First-principles data

Q: What does r2SCAN give for the point defect Ti_{Tl} in Li₂AgTlCl₆ [No. 146] (substitution level 1/4)?
A: The a is 6.537 Å, the cell parameter along the c axis is 18.06 Å, the average distance from the dopant site to its 6 nearest neighbors is 2.368 Å and the relative change in mean atomic volume is -0.206 %.

Q: What does r2SCAN give for N substituting for O (2-fold site) in PdHgRh2O6 [Cmmm] (1 in 18)?
A: The a is 7.168 Å, the b is 10.51 Å, the cell parameter along the c axis is 3.070 Å, the average distance from the dopant site to its 2 nearest neighbors is 1.772 Å and the relative change in mean atomic volume is 0.306 %.

Q: What does PBEsol give for the point defect Ir_{Co} in FeCoAl₂ [No. 123] (substitution level 1/8)?
A: The a is 4.037 Å, the cell parameter along the c axis is 2.826 Å, the average distance from the dopant site to its 8 nearest neighbors is 2.513 Å and the relative change in mean atomic volume is 1.370 %.

Q: What does HSE06 give for the point defect Y_{Sc} in LuScO₃ [No. 194] (substitution level 1/6)?
A: The a is 3.541 Å, the cell parameter along the c axis is 12.43 Å, the average distance from the dopant site to its 5 nearest neighbors is 2.162 Å and the relative change in mean atomic volume is 1.836 %.

Q: What does r2SCAN give for Ca₃PtNi₈ [No. 166]?
A: The a is 4.966 Å and the cell parameter along the c axis is 24.68 Å.

Q: What does r2SCAN give for Al substituting for W in W [Im-3m] (1 in 32)?
A: The a is 3.165 Å, the average distance from the dopant site to its 8 nearest neighbors is 2.767 Å and the relative change in mean atomic volume is -0.303 %.

Task: estimate the r2SCAN result for Ru₂Rh₃Pt₂ [No. 12].
Answer: a 8.590 Å, b 3.818 Å, cell parameter along the c axis 6.068 Å, D_calc 15.18 g/cm3, mean NN distance 2.671 Å and cell angle beta (conventional cell) 97.99 deg

Task: estimate the r2SCAN result for the point defect Zr_{Ga} in alpha-AgGaO₂ [No. 166] (substitution level 1/7).
Answer: a 3.022 Å, cell parameter along the c axis 19.02 Å, average distance from the dopant site to its 6 nearest neighbors 2.100 Å and relative change in mean atomic volume 4.702 %

Q: What does r2SCAN give for V3Ru4Ni [I4/mmm]?
A: The a is 4.211 Å, the cell parameter along the c axis is 11.77 Å, the D_calc is 9.800 g/cm3, the mean NN distance is 2.503 Å and the closest atom–atom distance is 2.473 Å.

Task: estimate the r2SCAN result for ordered Sc₂In₀.₅Ga₀.₅ [No. 38].
Answer: a 6.206 Å, b 4.924 Å, cell parameter along the c axis 8.535 Å, D_calc 4.640 g/cm3, mean NN distance 2.913 Å and average distance d_avg from Ga to the 11 nearest atoms 3.100 Å

Q: What does r2SCAN give for Zr₆GaBi [No. 200]?
A: The a is 5.600 Å.

Task: estimate the r2SCAN result for the point defect Ni_{Si} (site 3 of 3) in La₂RhPt₃Si₄ [No. 115] (with 25% nickel).
Answer: a 4.221 Å, cell parameter along the c axis 10.09 Å, average distance from the dopant site to its 5 nearest neighbors 2.568 Å and relative change in mean atomic volume -0.472 %

Task: estimate the r2SCAN result for the point defect Ga_{Al} in Ru₃Al₂B₂ [No. 65] (substitution level 1/10).
Answer: a 3.029 Å, b 17.63 Å, cell parameter along the c axis 2.922 Å, average distance from the dopant site to its 14 nearest neighbors 2.730 Å and relative change in mean atomic volume 0.148 %

Q: What does PBEsol give for inverse Heusler Mn₂CoGe [No. 216] (remark: doubtful)?
A: The a is 5.648 Å.
As measured, it has a = 5.8 Å (polycrystal, powder XRD).

Task: estimate the PBEsol result for a (110)-oriented film of AgZnTe₂ (~9 Å thick).
Answer: a 7.444 Å, b 7.444 Å, mean NN distance 2.601 Å and distance between the outermost atomic planes 7.198 Å

Q: What does r2SCAN give for the point defect As_{N} (next to 4 In and 2 Sc) in YSc₂In₃N₆ [No. 47] (substitution level 1/24)?
A: The a is 3.307 Å, the b is 4.753 Å, the cell parameter along the c axis is 9.924 Å, the average distance from the dopant site to its 6 nearest neighbors is 2.545 Å and the relative change in mean atomic volume is 3.273 %.

Task: estimate the r2SCAN result for SrNiAs₂ [No. 63].
Answer: a 4.430 Å, b 16.36 Å, cell parameter along the c axis 4.413 Å, D_calc 6.152 g/cm3, mean NN distance 2.591 Å and closest atom–atom distance 2.359 Å

Task: estimate the r2SCAN+D3(BJ) result for the point defect Bi_{Te} in ordered GaTe₀.₂₅S₀.₇₅ [No. 156] (substitution level 1/4).
Answer: a 3.680 Å, cell parameter along the c axis 16.08 Å, average distance from the dopant site to its 3 nearest neighbors 2.684 Å and relative change in mean atomic volume -0.402 %

Task: estimate the r2SCAN result for the point defect Re_{Sc} in rocksalt ScSe [No. 225] (with 6.25% rhenium).
Answer: a 5.494 Å, average distance from the dopant site to its 6 nearest neighbors 2.570 Å and relative change in mean atomic volume 1.832 %

Task: estimate the r2SCAN result for the point defect Au_{Cd} in AgCdInSe₃ [No. 8] (substitution level 1/6).
Answer: a 14.32 Å, b 4.225 Å, cell parameter along the c axis 6.203 Å, average distance from the dopant site to its 4 nearest neighbors 2.666 Å and relative change in mean atomic volume -0.723 %

Task: estimate the HSE06 result for SrCd₁₂C₁₃N₂₆ [No. 148].
Answer: a 12.97 Å and cell parameter along the c axis 14.54 Å

Task: estimate the r2SCAN result for Sb substituting for Sn (site 2 of 2) in SnGe5 [P1] (1 in 6).
Answer: a 4.132 Å, b 8.278 Å, cell parameter along the c axis 9.238 Å, average distance from the dopant site to its 4 nearest neighbors 2.665 Å and relative change in mean atomic volume 0.898 %

Q: What does r2SCAN give for YRhBi₂ [No. 129]?
A: The a is 4.563 Å and the cell parameter along the c axis is 9.492 Å.

Q: What does r2SCAN give for Lu substituting for Mo in MoP2 [Cmc21] (1 in 12)?
A: The a is 3.204 Å, the b is 11.27 Å, the cell parameter along the c axis is 5.021 Å, the average distance from the dopant site to its 7 nearest neighbors is 2.626 Å and the relative change in mean atomic volume is 2.398 %.